Computed values

formula, symmetry, system, measured, method, remark, result
P4TlY3Zn, P-43m, -, -, GGA-PBE, -, E_f -0.83 eV atom⁻¹
alpha-B2Mo, -, "(11-20) slab, 10.6 Å thick film", -, r²SCAN+SOC, -, WF 5.30 eV
AlInN4Sc2, Cm, -, -, LDA, doubtful: it includes the strain energy of another functional's geometry, E_f -1.47 eV atom⁻¹
LiI, Fm-3m, -, static permittivity = 16.85, GGA-PBEsol, -, static dielectric constant ε0 14.1
ordered Sn0.5Si0.5O2, Cmmm, "(010) slab, 6.4 Å thick film", -, GGA-PBE, -, CBM depth below vacuum 5.76 eV
Al3Sc, P4/mmm, "germanium incorporated on the aluminum sublattice (site 1 of 2), -1.5% equibiaxial strain parallel to (001), Ge doping level 4.17%", -, LDA, -, mean density of states in a window of roughly ±0.4 eV centred on EF 0.320 states/eV per atom
ordered Zr0.5Ti0.5N, P-6m2, "(11-20) slab, 6.1 Å thick film", -, GGA-PBEsol, -, avg. NN distance rNN 2.034 Å; film thickness (nucleus to nucleus) 4.690 Å; shortest interatomic contact 1.960 Å
ordered SnS1.5Se0.5, P2/m, "chlorine incorporated on the selenium sublattice, 1 of 4 replaced", -, MACE-MPA-0 (machine-learned potential), doubtful: it includes the strain energy of another functional's geometry, substitution energy E_sub -0.88 eV
MoSSe, P-6m2, "antimony incorporated on the selenium sublattice (site 2 of 2), 1 of 12 replaced", -, PBE+D3(BJ), -, substitution energy E_sub 1.88 eV
anti-CdI2-type CTa2, -, -, -, LDA, -, mean density of states in a window of roughly ±0.4 eV centred on EF 0.320 states/eV per atom
ordered Hf0.5Zr0.5, P-6m2, -, -, GGA-PBEsol, -, V/N 22.0 Å3/atom
CaCH2O3Cl, C2/m, "neutral lithium interstitial defect, 32 atoms/cell", -, PBE+D3, -, net spin magnetisation per cell 1 μ_B; maximum spin magnetic moment on a single atom 0.271 μ_B
Al2CS, R3m, "(11-20) slab, 6.9 Å thick film", -, PBE+D2, -, valence band maximum below the vacuum level 4.84 eV
delta-GaSe, P63mc, -, "GaSe (P63mc): hole mass = 2.16 m_e (film, 1 layer, in the basal plane, room-temperature ARPES)", GLLB-SC, -, hole effective mass (harmonic mean over directions) 0.325 m0
V2WTa3C6, P-6, -, -, GGA-PBEsol, -, V/N 10.8 Å3/atom
GaS, R3m, "sheet, 3 layers", -, LDA, -, CBM depth below vacuum 4.23 eV